DFT results

1. HfSi5N8 [I-4, #82]: GW (G0W0 from HSE06) calculated E_g^dir 5.246 eV
2. Cu3AsS4 [Pmn2_1, #31]: GGA-PBEsol mean atomic volume 17.9 Å^3/atom [experimental value: volume 18.27 Å³/atom (diffraction)]
3. ScAuS2 [R-3m, #166]: PET-OMat-S (machine-learned potential) lowest optical phonon frequency at Γ (imaginary shown as negative) -62.43 cm^-1
4. MnPdPtO6 [P-31c, #163], spins alternating (0001) planes: SCAN+rVV10 maximum site-projected spin moment 2.787 μB, energy referenced to the solution from a ferromagnetic initial guess 0.45 meV per Mn atom